Simulation summary

Crystal; Symmetry; System; Method; Calculated electronic band gap [eV]; experiment
hafnium zirconate; R-3m, no. 166; -; HSE06; 5.11; -
YPdGe; F-43m, no. 216; -; LDA; 0.00; -
ilmenite sodium metabismuthate; -; -; PBEsol; 1.21; band gap 2.53 eV
Hg2SSe; P3m1; -2.4% biaxial strain in the (0001) plane; B3PW91; 0.42; -
silicon(IV) oxide; I4/mmm, no. 139; -2% axial strain in the [100] direction; HSE06@PBE; 7.20; unstrained SiO2 (P3221): optical gap 9.65 eV (low-loss EELS onset)
zinc blende cadmium monosulfide; -; -; LAK; 1.74; band gap 2.4 eV (sphalerite)
Zn2STe; R3m, no. 160; +1.6% biaxial strain parallel to (0001); GLLB-SC; 0.96; unstrained ZnS0.5Te0.5 (alloy): band gap 2.36 eV
Na2CdSnSe4; C2/m, no. 12; -; GLLB-SC; 0.92; -